Simulation summary

TaSe2 (tantalum(IV) selenide) (space group Cmce), 2D form, thickness of 2 layers
functional: HSEsol+SOC
computed band gap E_g: 0.00 eV
observed: bulk TaSe2 (phase not stated): band gap 0 eV (a metal, no gap)

rutile SnO2 (space group P42/mnm)
functional: evGW0@PBEsol
computed band gap E_g: 2.88 eV
observed: band gap 3.62 eV (300 K)

CuPd6AuSn4(10-10) (space group P-3m1), 7.8 Å thick film
functional: HSEsol
computed band gap E_g: 0.00 eV

Cu3Sn2Bi(10-10) (space group P6_3/mmc), 7.3 Å thick film
functional: hybrid DFT (HSE06)
computed band gap E_g: 0.00 eV

ordered PdGe0.5Si0.5 (space group P4mm)
functional: hybrid DFT (HSE06)
computed band gap E_g: 0.00 eV

Pt2Ag(001) (space group P2_1/m), 8.3 Å thick film
functional: HISS+SOC
computed band gap E_g: 0.00 eV

TiPdAl (space group P6_3/mmc)
functional: hybrid DFT (HSE06)
computed band gap E_g: 0.00 eV

ordered In0.5Al0.5S(100) (space group C2), 20.0 Å thick film
functional: HSEsol
computed band gap E_g: 1.60 eV

Ba2SrZn2Ga2(11-20) (space group R-3m), 6.7 Å thick film
functional: DFT-PBEsol
computed band gap E_g: 0.00 eV

KCuH2(110) (space group C2/m), 4.2 Å thick film
functional: HISS
computed band gap E_g: 3.03 eV

Nb3VCu8 (space group C2/m)
functional: DFT (r2SCAN)
computed band gap E_g: 0.00 eV

NbRu6Al5 (space group Immm)
functional: r2SCAN+SOC
computed band gap E_g: 0.00 eV

LaFeF6(001) (space group Fm-3m), 8.5 Å thick film
functional: hybrid DFT (HSE06)
computed band gap E_g: 4.92 eV

ordered In0.625Ga0.375Te0.5Se0.5 (space group Cm)
functional: r2SCAN+D3(BJ)
computed band gap E_g: 0.60 eV

Hf6CN2(11-20) (space group P-31m), 11.1 Å thick film
functional: hybrid DFT (HSE06)
computed band gap E_g: 0.00 eV

Mg2YAs2, film with its surfaces parallel to the (11-20) planes, film thickness ~11 Å, plane indexed on the ordered lattice, In replacing the outermost Mg atoms
functional: DFT (r2SCAN)
computed band gap E_g: 0.00 eV

NaGeBiTe3 (space group Cm)
functional: hybrid DFT (HSE06)
computed band gap E_g: 1.32 eV

ordered In0.5Ga0.5S0.5Se0.5 (space group Cm)
functional: HSE06@PBE
computed band gap E_g: 1.89 eV

BeGeN2(010) (space group Pna2_1), 11.8 Å thick film
functional: vdW-DF2
computed band gap E_g: 2.61 eV
observed: bulk BeGeN2 (Pmc21): band gap 4.9 eV (powder, diffuse reflectance)

Ag4Pt5 (space group I4/mmm)
functional: DFT-PBEsol
computed band gap E_g: 0.00 eV

Zr2CoSi (space group Pmc21), (010) surface, 10.6 Å film
functional: DFT (r2SCAN)
computed band gap E_g: 0.00 eV

Ag7In6(10-11) (space group R-3m), 9.6 Å thick film
functional: hybrid DFT (HSE06)
computed band gap E_g: 0.00 eV

Hf2ZrSnSe3S5 (space group P1)
functional: r2SCAN+rVV10
remark: doubtful: the gap is so narrow that the bands may be crossed or inverted
computed band gap E_g: 0.07 eV

Fe2Co2Ni (space group I4mm)
functional: HSEsol
computed band gap E_g: 0.00 eV

KBiTe2(11-20) (space group R-3m), 6.8 Å thick film
functional: HSE12
computed band gap E_g: 1.29 eV

PtPd3Ag2 (space group P2_1/m)
functional: EV93
computed band gap E_g: 0.00 eV

Fe5Ni6Ge, (001) film, about 10 Å thick (on the ordered crystal's own axes), with Co for the outermost Fe
functional: DFT (r2SCAN)
computed band gap E_g: 0.00 eV

In3Ga2Te5 (space group I4/mmm)
functional: HSEsol
computed band gap E_g: 0.00 eV

Ca4PbTe5 (space group I4/mmm)
functional: hybrid DFT (HSE06)
computed band gap E_g: 1.73 eV

Ba2IrO3(010) (space group Immm), 6.0 Å thick film
functional: SG4
computed band gap E_g: 0.00 eV

BaGaAlS4 (space group P4/nbm)
functional: SCAN+rVV10
computed band gap E_g: 3.14 eV

Ba6GaBi2 (space group P-62m)
functional: hybrid DFT (HSE06)
computed band gap E_g: 0.00 eV